Simulation summary

Crystal	Symmetry	Case	Functional	Remark	Volume [Å³/atom]	experimental value
PtPb	P6_3/mmc	-	SevenNet-0 (machine-learned potential)	-	23.1	volume 21.49 Å³/atom (diffraction)
SrCu4As2	R-3m	under biaxial strain of -3% in the (0001) plane	MACE-MPA-0 (machine-learned potential)	-	16.6	unstrained SrCu4As2 (R-3m): volume 17.08 Å³/atom (diffraction)
MoW2S9	Cmmm	-	PET-MAD-S 1.6 (machine-learned potential)	-	27.3	-
Si8C7Ge	Pm	[001] axis strained uniaxially by +2.4%	GGA-PBE	-	11.8	-
Ba2H3NO6	P-62m	-	r²SCAN	-	13.2	volume 13.09 Å³/atom (150 K, diffraction)
NiAs-type PtSn	P63/mmc	-	GGA-PBEsol	-	20.0	volume 19.91 Å³/atom (diffraction)
MgZnO2	Pmn21	-	GGA-PBE	-	12.3	-
SrIn2	P6/mmm	-	r²SCAN	-	31.1	-
ordered WS1.75Se0.25	P3m1	under biaxial strain of -1% in the (0001) plane	GFN1-xTB (tight binding)	-	17.0	-
2H-WSe2	P63/mmc	+3% biaxial strain in the (0001) plane	GFN1-xTB (tight binding)	-	19.8	unstrained WSe2 (P63/mmc): volume 20.15 Å³/atom (diffraction)
Tl3AsSe3	R3m	at 3 gigapascals	MS2	-	26.0	Tl3AsSe3 (R3m) at ambient pressure: volume 28.50 Å³/atom (diffraction)
Fe6PtNi	P4/mmm	under biaxial strain of +2% in the (001) plane	EAM (force field)	doubtful: it relaxed to a cell whose proportions differ from the given one's by over 8%	11.7	-
NaBaNbBiO6	F-43m	-	CHGNet 0.3.0 (machine-learned potential)	-	15.3	-
CdZnW2O8	P2	-0.8% biaxial strain in the (100) plane	GGA-PBEsol	-	11.6	-
La2NiIn8	P4/mmm	-	GGA-PBE	-	25.4	-
CrVN2	I4mm	-	GGA-PBEsol	-	10.0	-
SiSe2	Ibam	under biaxial strain of +1.5% in the (100) plane	r2SCAN+D3(BJ)	-	28.3	unstrained SiSe2 (Ibam): volume 28.25 Å³/atom (diffraction)
rutile-type MnF2	-	-	PET-OMat-S (machine-learned potential)	-	13.8	volume 13.11 Å³/atom (diffraction)
NiSe	P42/mmc	+3% uniaxial strain along [001]	PET-OMat-S (machine-learned potential)	-	18.7	unstrained NiSe (P63/mmc): volume 15.55 Å³/atom (diffraction)
HfV	R-3m	-	GGA-PBE	-	18.4	-
Ti5TaAl2C4	P3m1	under biaxial strain of +2.4% in the (0001) plane	GGA-PBEsol	-	13.0	-
MgAg	R-3m	-4.5% biaxial strain in the (0001) plane	DFT-LDA	-	16.3	unstrained MgAg (Pm-3m): volume 16.85 Å³/atom (diffraction)
Li7Mn4CoO12	C2	under biaxial strain of +2% in the (001) plane	GGA-PBEsol	not the ground state	8.6	-
ilmenite-type LiTaO3	-	-	revTPSS	-	11.3	LiTaO3 (R3c): volume 10.56 Å³/atom (diffraction)
hcp Fe	-	-	PET-OMat-S (machine-learned potential)	-	10.2	Fe (Im-3m): volume 11.73 Å³/atom (diffraction)
Ca2BiCl	P3m1	-	DFT-LDA	-	32.8	-
WMo2N3	Cmc21	+0.75% biaxial strain in the (001) plane	GGA-PBEsol	-	10.0	-
AlPS4	P-42c	under biaxial strain of +2% in the (001) plane	PBE+D3(BJ)	-	23.7	unstrained AlPS4 (P222): volume 23.99 Å³/atom (diffraction)
GeSi4C	P3m1	under biaxial strain of +2% in the (0001) plane	GFN1-xTB (tight binding)	-	19.2	-
GeHf2N4	P21/m	-	PET-OMAD-S+D3(BJ) (machine-learned potential)	-	14.2	-
Na2CoNiO4	P-3m1	-	SevenNet-0 (machine-learned potential)	-	10.5	-
ordered In0.5Ga0.5Sb0.75As0.25	R3m	-	r²SCAN	-	30.3	-